Calculated properties

When Si5Ge6C [Pm] (at 1.5 GPa) is calculated with r2SCAN meta-GGA, the first-shell C bond distance (max.) is 2.217 Å and the relative volume variation is -1.603 %. When TeO3 [R-3c] is calculated with DFT-LDA, the calculated min. direct gap is 1.477 eV. We ran DFT (PBEsol) on Li2HgSnS2Te2 [C2] (+3.6% shear strain between [010] and [001]) and found that its E(ε) − E(0) is 2.041 meV atom⁻¹ and its shear stress component is 0.675 GPa. When SbAl7P2As6 [Pm] is calculated with LAK, the conduction-band effective mass is 0.34 m_e. We ran GLLB-SC on CBr3F [Pnma] (at 4.5 GPa) and found that its hole effective mass (harmonic mean over directions) is 1.765 m_e. We ran DFT (PBEsol) on Zr2V6SiGe3 [C2] and found that its theoretical density is 6.766 g/cm3, its mean nearest-neighbor separation is 2.522 Å, its cell parameter a is 8.577 Å, its unit-cell edge length b is 8.147 Å, its cell parameter along the c axis is 5.157 Å and its conventional unit-cell parameter β is 90.03 deg. We ran RPA@r²SCAN on cubic PbHfO3 and found that its formation energy is -2.73 eV/atom. When YRu3AlSn [P-6m2] is calculated with PBEsol+DMFT, the calculated band gap is 0.00 eV. When Ca4PbBi2O2 [Pmm2] is calculated with AM05, the conduction-band effective mass is 0.22 m_e. When SrNb2O6 [P-31m] (-1.6% biaxial strain in the (0001) plane) is calculated with DD-r²SCANH, the calculated band gap is 6.35 eV. In experiments on unstrained SrNb2O6 (P21/c), the band gap is 4.18 eV (powder, UV-vis diffuse reflectance absorption edge). When HfMoSeTe3 [P-6m2] is calculated with PET-OMAD-S (machine-learned potential) (remark: doubtful: it includes the strain energy of another functional's geometry), the formation energy is -0.58 eV/atom. We ran HSE06+D3 on MgV2O2F8 [C2/m] (+2% biaxial strain in the (001) plane) and found that its mean atomic volume is 14.6 Å3/atom. We ran r2SCAN meta-GGA on MgLuNi2P2 [P-3m1] (on the lattice of MgLaNi2P2) and found that its K_0 is 68 GPa. When CTe2 [P42/mnm] is calculated with HSE06+D3, the calculated min. direct gap is 1.905 eV. We ran r2SCAN meta-GGA on CsK5Sb2 [P3m1] and found that its elastic stiffness coefficient c33 is 25.02 GPa, its elastic stiffness coefficient c44 is 4.42 GPa, its Poisson's ratio ν_H in the Hill approximation is 0.287, its longitudinal acoustic velocity (polycrystalline average) is 2.811 km/s and its polycrystalline shear wave velocity is 1.535 km/s. When Nb2Ni2In [P4/mbm] is calculated with MACE-MPA-0 (machine-learned potential), the mean atomic volume is 15.7 Å3/atom. When Zr3Au2 [I4/mmm] is calculated with PET-MAD-S 1.6 (machine-learned potential), the polycrystalline shear modulus in the Voigt-Reuss-Hill approximation is 41.76 GPa, the VRH-averaged elastic modulus E is 110.3 GPa, the elastic stiffness coefficient c11 is 125.1 GPa, the elastic stiffness coefficient c12 is 90.69 GPa, the elastic stiffness coefficient c13 is 88.60 GPa and the elastic stiffness coefficient c33 is 136.0 GPa. When SrMgO4 [C2] is calculated with DFT (PBEsol), the absorption edge at α = 10 μm⁻¹ is 3.505 eV, the reflectance at 589 nm is 10.90 %, the n(589 nm) is 1.986, the extinction coefficient k at 589 nm is 0.000, the n(193 nm) is 2.201 and the extinction coefficient k at 193 nm is 0.175. We ran HSE06 hybrid DFT on TlSbF6 [R-3] (on the lattice of TlUF6) and found that its calculated min. direct gap is 5.767 eV and its hole effective mass (harmonic mean over directions) is 3.133 m_e. We ran OFR2 on ε-Bi2O3 [Pccn] (-1.2% biaxial strain in the (001) plane) and found that its calculated min. direct gap is 2.325 eV. Experiment gives unstrained Bi2O3 (β, tetragonal, P-421c) a band gap of 2.58 eV. When AuSe2Br6 [P-1] (at 1 GPa) is calculated with rev-vdW-DF2, the D(E) averaged from about 0.2 eV below to about 0.2 eV above E_F is 0.313 states/eV per atom. When RbKC2O2 [Cmcm] (-1.5% uniaxial strain along [010]) is calculated with TASK, the calculated band gap is 5.02 eV. We ran HSE06 hybrid DFT on Cs2ScI5 [P4/mmm] (+0.75% uniaxial strain along [001]) and found that its average strain perpendicular to the loading direction is -0.141 %. When Ca3LuNP2 [Immm] is calculated with DFT (PBEsol), the Debye temperature from elastic constants is 425.2 K.